First-principles data

Q: What does GGA-PBEsol give for a neutral phosphorus-on-arsenic antisite defect in Al1 As1 Ga1 P1 [P3m1] (36-atom cell)?
A: The calculated widest gap near the Fermi level is 1.050 eV and the calculated gap between filled and empty levels is 1.050 eV.

Task: estimate the HSE result for a neutral cadmium-on-gallium antisite defect in spinel CdGa2O4 (28-atom cell) (remark: doubtful: the moment doesn't fit the electron count, so bands are partly filled on this k-mesh).
Answer: calculated widest gap near the Fermi level 2.192 eV, calculated gap between filled and empty levels 0.000 eV, net spin moment of the cell 0.500 μB and largest spin moment on one atom 0.119 μB
As measured, undoped CdGa2O4 (Fd-3m) has a band gap of 3.5 eV (powder, diffuse reflectance).

Task: estimate the r²SCAN result for the neutral titanium self-interstitial in Ba2 O6 Sn1 Ti1 [Amm2] (30-atom cell) (remark: doubtful).
Answer: calculated widest gap near the Fermi level 0.682 eV

Q: What does GGA-PBEsol give for a neutral oxygen monovacancy (site 6 of 6) in ordered Hf0.25Zr0.75O2 [Pmm2] (24-atom cell)?
A: The calculated widest gap near the Fermi level is 2.500 eV and the calculated gap between filled and empty levels is 0.955 eV.